First-principles data

- TiSi2O6 (space group C222): SCAN calculated electronic band gap 4.88 eV
- ZrSn3S8 (space group R-3m), -3% uniaxial deformation along [0001], cell otherwise fixed: HSE06@PBE calculated electronic band gap 1.47 eV
- ordered BaZr0.5Ti0.5O3 (space group P4/mmm), +3% [110] uniaxial strain: RPBE calculated electronic band gap 2.00 eV [measured: unstrained BaZr0.5Ti0.5O3 (alloy, Pm-3m): band gap = 3.3 eV (diffuse reflectance)]
- CaPb2 (space group P6_3/mmc), (0001) in-plane biaxial strain of -1%: DFT (r2SCAN) calculated electronic band gap 0.00 eV
- chalcopyrite magnesium silicon nitride, +1.6% [001] uniaxial strain: hybrid DFT (HSE06) calculated electronic band gap 4.69 eV [measured: unstrained MgSiN2 (Pna21): band gap = 5.6 eV (X-ray emission and absorption)]
- ordered Mg0.5Zn0.5O (space group P3m1): revPBE+D3 calculated electronic band gap 1.95 eV [measured: Mg0.5Zn0.5O (alloy): band gap = 4.5 eV (film, metastable solid solution)]
- smithsonite (zinc carbonate), 15 GPa: HSE06@PBE calculated electronic band gap 6.08 eV
- Ba2TiSnO6 (space group Pmm2): revTPSS calculated electronic band gap 1.84 eV
- HfSnS4, sheet: hybrid DFT (HSE06) calculated electronic band gap 1.20 eV
- In3GaSe4 (space group P3m1), +1% uniaxial strain along [11-20]: HSE06@PBE calculated electronic band gap 0.91 eV
- Cu2ZnSnS3Se (space group P1), P1-type order, 42% pairs of dissimilar atoms: PBE0 calculated electronic band gap 1.90 eV
- ZrRuSi (space group P-62m), (11-20) in-plane biaxial strain of +2%: AM05 calculated electronic band gap 0.00 eV [measured: unstrained ZrRuSi (Fe2P type, P-62m): band gap = 0 eV (a metal, no gap)]